First-principles data

Calculations on Sn2CGe (R3m) (+2% uniaxial strain along [1-100]) with PBEsol yield an avg. transverse strain ε$_{T}$ of -0.552 %.

Calculations on orthorhombic SrNbO$_{3}$ with SevenNet-l3i5 (machine-learned potential) (remark: doubtful) yield a V/N of 13.6 Å3/atom. In experiments on it, the volume is 13.07 Å³/atom (diffraction).

Calculations on GeSi3O8 (P2/m) (-1.6% uniaxial strain along [100]) with PBEsol yield a cell parameter a of 4.179 Å, a unit-cell parameter b of 2.740 Å, a unit-cell edge length c of 8.579 Å, a calculated density of 4.816 g/cm3, an average nearest-neighbor distance of 1.791 Å and a smallest first-neighbour distance of germanium of 1.843 Å.

With LDA, we obtain for MgLu$_{2}$O$_{4}$ (#139) (at 6 GPa) a volumetric strain of -2.986 %.